Computed values

compound & symmetry & system & functional & remark & result & experiment \\
\hline
MgZnO$_{2}$ & P3m1 & neutral zinc vacancy defect (VZn), 36-atom supercell at -1% (0001) epitaxial strain & WC & - & calculated widest band gap in the vicinity of the Fermi level 1.918 eV; calculated E$_{LUMO}$ − E$_{HOMO}$ 0.000 eV & Mg0.5Zn0.5O (alloy): band gap 4.5 eV (film, metastable solid solution) \\
Cu$_{3}$Cd$_{3}$P$_{4}$ & P-43m & - & DFT-PBEsol & - & formation energy from the elements 0.12 eV atom⁻¹ & - \\
hexagonal TaSi$_{2}$ & - & - & vdW-DF-cx & doubtful: it includes the strain energy of another functional's geometry & formation energy from the elements -0.52 eV atom⁻¹ & formation enthalpy -0.4 eV/atom (C40, 298 K) \\
Ga$_{5}$P$_{4}$As & Imm2 & - & DFT-r2SCAN & - & calculated widest band gap in the vicinity of the Fermi level 1.834 eV; calculated E$_{LUMO}$ − E$_{HOMO}$ 1.834 eV & Ga5P4As (alloy, F-43m): band gap 2.2 eV (300 K) \\